DFT results

tetragonal InAuS2 (P-4m2, #115) / r2SCAN / volume 24 Å³/atom
Au4PdIn (C2/m) / PET-OMat-S (machine-learned potential) / volume 18 Å³/atom
tetragonal Al4Fe5Si (P4/mmm, #123), (110)-plane biaxial strain: +3% / PBEsol / volume 12 Å³/atom
tetragonal Rh4Cr (I4/m, #87) / WC / volume 13 Å³/atom
tetragonal AlGa2BP4 (I-42m, #121) / PET-OMAD-S (machine-learned potential) / volume 18 Å³/atom
B2 MnNi (Pm-3m, #221), +1.5% uniaxial deformation along [001] / PET-OMat-S (machine-learned potential) / volume 12 Å³/atom [experiment: unstrained MnNi (Pm-3m): volume 13.23 Å³/atom (diffraction)]
TaNbAs4 (Cm), +1.5% uniaxial strain along [001] / WC / volume 18 Å³/atom
orthorhombic Ge2CN4 (Aea2, #41) / PBEsol / volume 15 Å³/atom
hexagonal Ca3As2P (P-62m, #189), -0.75% uniaxial deformation along [0001] / PBEsol / volume 25 Å³/atom
tetragonal Cu4Ca4SbAs3 (I4mm, #107), at 5 GPa / PET-OMat-S (machine-learned potential) / volume 19 Å³/atom
Ti5AlMo3Ni3 (Cmm2) / MACE-MPA-0 (machine-learned potential) / volume 15 Å³/atom
trigonal ordered Rb0.5Na2.5P (P3m1, #156) / HSE06 / volume 27 Å³/atom
tetragonal GaMg3 (I4/mmm, #139) / PBEsol / volume 20 Å³/atom
orthorhombic carborundum (SiC) (Cmmm, #65), at 3 GPa / HSE06+D3(BJ) / volume 14 Å³/atom [experiment: SiC (R3m) at ambient pressure: volume 10.33 Å³/atom (diffraction)]
LuNbO4 (Cmc21) / LDA / volume 13 Å³/atom
tetragonal Al2Co3Mo (P4/mmm, #123) / SevenNet-l3i5 (machine-learned potential) / volume 12 Å³/atom
tetragonal Sr2Se3 (I41md, #109) / PBEsol / volume 27 Å³/atom
L12 ZrPt3 (Pm-3m), -0.75% biaxial strain in the (001) plane / r2SCAN / volume 16 Å³/atom [experiment: unstrained ZrPt3 (Pm-3m): volume 15.88 Å³/atom (diffraction)]
TeSe2 (C2), -0.75% biaxial strain in the (010) plane / LDA (remark: doubtful: it relaxed to a cell whose proportions differ from the given one's by over 8%) / volume 25 Å³/atom
tetragonal AlInPAs (P-4m2, #115) / r2SCAN+D3(BJ) / volume 24 Å³/atom
hexagonal CuAg (P63/mmc, #194) / PET-OMat-S (machine-learned potential) / volume 17 Å³/atom
trigonal Mo3Ta4Nb2 (P-3m1, #164) / PET-OMAD-S (machine-learned potential) / volume 17 Å³/atom
monoclinic Mo2H (C2/m, #12) / PET-OMAD-S (machine-learned potential) / volume 11 Å³/atom
cubic TaCrBa2O6 (Fm-3m, #225) / Hartree-Fock (remark: not the ground state) / volume 13 Å³/atom
Ca4NPTe (Cmcm) / PBEsol / volume 23 Å³/atom
orthorhombic ordered Sc0.5In0.5N (Pmmn, #59), -1% uniaxial deformation along [001] / r2SCAN / volume 12 Å³/atom
orthorhombic chromium tetraboride (CrB4) (Immm, #71) / LDA / volume 7 Å³/atom [experiment: volume 7.48 Å³/atom (293 K, diffraction)]
rhombohedral SnPb (R-3m, #166), -1% uniaxial deformation along [1-100] / HSE06 / volume 38 Å³/atom
tetragonal SnMg2SiN4 (I-42m, #121), at 5 GPa / r2SCAN / volume 12 Å³/atom
trigonal Cu2SrBaP2 (P-3m1, #164) / PET-OMAD-S (machine-learned potential) / volume 21 Å³/atom
Fe2P-type Pd2Ge, (0001)-plane biaxial strain: -3% / LAK / volume 16 Å³/atom
tetragonal Ga5PtZr (P4/mmm, #123) / r2SCAN / volume 17 Å³/atom